formula  symmetry  case  functional  remark  result  experiment
Ti4TaC5  R-3m  +1.5% uniaxial strain along [0001]  r2SCAN  -  electronic DOS in a window of about ±0.2 eV centered on the Fermi energy 0.210 states/eV per atom; elastic strain energy 3.400 meV per atom; applied uniaxial stress (σ > 0 for tension) 7.214 GPa  -
ordered W0.75Mo0.25O2  P-6m2  -  HSE06  -  theoretical smallest direct gap 1.892 eV  -
ordered K0.5Rb0.5AlGeO4  P3  +2% biaxial strain in the (0001) plane  PBEsol  -  elastic strain energy 3.575 meV per atom; average of the two in-plane principal stresses (tension taken as positive) 1.977 GPa  -
Bi2PbTe4  I-4m2  -  PET-MAD-S 1.6 (machine-learned potential)  without LO-TO splitting  highest-frequency Γ mode without LO–TO splitting 115 cm^-1  -
cubic perovskite potassium trifluoromanganate  Pm-3m  spins alternating (110) planes  rev-vdW-DF2+U  -  magnetic moment 0.00 Bohr magnetons per atom  -
Sn3CdO4  Pmm2  -  MACE-MPA-0 (machine-learned potential)  doubtful: it includes the strain energy of another functional's geometry  formation energy per atom -1.26 eV atom⁻¹  -
ordered Al0.5In0.5N  P4/mmm  on the lattice of ScInN2  PBE  -  modulus of rigidity (Hill average) 78.09 GPa; Young's modulus E in the Hill approximation 189.7 GPa; elastic stiffness coefficient c11 277.3 GPa; elastic stiffness coefficient c12 -24.39 GPa; elastic stiffness coefficient c13 89.11 GPa  -
InAlP2  R3m  on the lattice of GaAlP2  HSE06@PBE  -  theoretical VBM–CBM gap 1.86 eV  Al0.5In0.5P (alloy, F-43m): smallest direct gap = 2.69 eV (film, 5 K)
TiSiO4 (titanium orthosilicate)  Cmmm  +2.4% uniaxial strain along [100], other dimensions held  PBE  -  lowest optical-branch frequency at the BZ center (negative for an imaginary mode) -142.6 cm^-1  -
ReWSSe3  P3m1  -  PBE+D3(BJ)  -  formation energy per atom -0.39 eV atom⁻¹  -
CuPt-ordered GaAs0.5Sb0.5  R3m  -  PBE  without LO-TO splitting  highest-frequency Γ mode without LO–TO splitting 239 cm^-1  -
SnS2  -  sheet  PBE0@PBE  -  electron affinity 4.57 eV  -
Cu3Pt  R-3m  -  SevenNet-l3i5 (machine-learned potential)  -  volume 13.2 Å³ per atom  -
Ruddlesden–Popper Ti2Sr3O7  -  -1.6% uniaxial strain along [110]  optB88-vdW  -  effective mass of electrons 0.62 m_e  -
Al3PN2  Cmc21  -4.5% uniaxial strain along [001], other dimensions held  CHGNet 0.3.0 (machine-learned potential)  -  elastic strain energy 12.87 meV per atom; applied uniaxial stress (σ > 0 for tension) -6.544 GPa  -
NbTa2PN2  Pm  -  vdW-DF-cx  -  theoretical VBM–CBM gap 0.00 eV  -
GeSi2N4  P21/m  -0.8% uniaxial strain along [010]  PET-OMat-S+D3(BJ) (machine-learned potential)  -  elastic strain energy 1.003 meV per atom; applied uniaxial stress (σ > 0 for tension) -3.609 GPa  -
AlFeLa2O6  Fm-3m  at 3 GPa  SevenNet-l3i5 (machine-learned potential)  -  volume 11.3 Å³ per atom  -
Ni2PdPtSi4  Pm  +2% biaxial strain in the (010) plane, other dimensions held  LDA  -  average nearest-neighbor distance 2.335 Å; shortest Pd nearest-neighbour distance 2.435 Å; maximum first-shell bond length around palladium 2.890 Å  -
Pb2ScNbO6 (PSN)  P4/mmm  on the lattice of Ba2ScNbO6  PBE  -  theoretical VBM–CBM gap 1.56 eV  unstrained Pb2ScNbO6 (alloy, Pm-3m): band gap = 3.2 eV (optical absorption edge)
ordered Ge1.5Si1.5N4  Pm  -  PBE0@PBE  -  theoretical VBM–CBM gap 5.62 eV  -
hexagonal cesium cadmium tribromide  -  -  PBEsol  -  length of lattice vector a 7.619 Å; c 6.705 Å; D_calc 4.779 g/cm3; average nearest-neighbor distance 2.977 Å  a = 7.681, c = 6.726 Å, density = 4.77 g/cm³ (hexagonal)
Sb2Ge2S5  -  sheet  r2SCAN  -  theoretical VBM–CBM gap 0.81 eV  -
Ag2FBr  Amm2  at 8 GPa  AM05  -  volume 16.7 Å³ per atom  -